First-principles data

Measurements on FePt (P4/mmm) find a net moment of 1.7 μB/atom. Within HSE03, L10 iron platinum is found to have a magnetic moment of 1.8 μB/atom.
Within DFT-PBEsol, Fe2ZrSn2 (I4/mmm) is found to have a density of 8.070 g/cm³, a mean distance to the nearest neighbour of 2.658 Å, a lattice constant a of 3.844 Å, a lattice constant c of 12.26 Å and a mean distance from the Sn site to its 5 nearest neighbours of 2.598 Å.
Within DFT-PBEsol, a free-standing 2D crystal of magnesium diiodide is found to have an ionization potential of 6.4 eV.
Within rSCAN, Ca2AuO2Cl (R-3m) (-2% biaxial strain in the (0001) plane) is found to have an electron effective mass of 0.58 m_e.